Simulation summary

| Crystal | Symmetry | Case | Functional | Remark | Result | expt. |
|---|---|---|---|---|---|---|
| AlGaN<sub>2</sub> | R-3m, #166 | - | PET-MAD-S 1.6 (machine-learned potential) | - | bulk modulus 255 GPa | - |
| α-GeTe | R3m | -2% uniaxial strain along [1-100] | r²SCAN | - | mean transverse strain 0.774 % | - |
| CdK<sub>4</sub>Sb<sub>2</sub> | R-3m, #166 | - | r²SCAN | - | computed band gap 1.15 eV | - |
| L12 SnPt<sub>3</sub> | - | - | r2SCAN+SOC | - | density of states within about 0.2 eV of the Fermi level 0.291 states/eV per atom; mean Fermi velocity 2.679 10⁵ m/s | - |
| cubic ordered Rb₀.₇₅K₀.₂₅Br | No. 221 | - | GGA-PBEsol | - | bulk modulus 14 GPa | - |
| GaBAs<sub>2</sub> | P-4m2, #115 | - | GGA-PBEsol | - | lowest optical phonon at the zone centre (negative if imaginary) 105.0 cm⁻¹; lattice thermal conductivity along the c axis at 300 K 39.48 W/(m K) | - |
| MgTe | F-43m | - | GGA-PBEsol | - | volume 33.4 Å³ per atom | MgTe (P63mc): volume = 32.42 Å³/atom (diffraction) |
| MoAu3 | Fm-3m | - | WC | not the ground state; doubtful | density of states within about 0.4 eV of the Fermi level 0.974 states/eV per atom; spin polarisation near the Fermi level 27.98 % | - |
| SnSi<sub>3</sub> | P-4m2, #115 | (001) in-plane biaxial strain of +1.5% | PET-OMat-S (machine-learned potential) | - | energy relative to the unstrained cell 3.969 meV/atom; mean in-plane stress, positive in tension 1.780 GPa | - |
| Ca<sub>2</sub>N | R-3m, #166 | (0001) in-plane biaxial strain of -0.75% | GGA-PBEsol | - | lowest optical phonon at the zone centre (negative if imaginary) 173.0 cm⁻¹ | - |
| AlBNP | R3m, #160 | +1.5% [1-100]/[0001] shear strain | r2SCAN+D3(BJ) | - | energy relative to the unstrained cell 0.730 meV/atom; shear stress 1.373 GPa | - |
| ZnMgSe<sub>2</sub> | P3m1, #156 | - | GW (G0W0@PBE) | - | computed smallest direct gap 2.823 eV | - |
| SrCd2Sb2 | P-3m1 | - | GGA-PBE | - | formation energy -0.51 eV per atom | - |
| WC-type MoP | - | -1.5% [11-20] uniaxial strain, lateral dimensions fixed | GGA-PBEsol | - | lowest optical phonon at the zone centre (negative if imaginary) 418.1 cm⁻¹; electron-phonon coupling constant λ 0.265; electrons' mean free path at 300 K 11.68 nm | - |
| VNb | Pm-3m | on the lattice of VMn | GGA-PBE | doubtful | mean Fermi velocity 5.293 10⁵ m/s | - |
| SnGe | Pmma | - | GFN1-xTB (tight binding) | - | volume 28.3 Å³ per atom | - |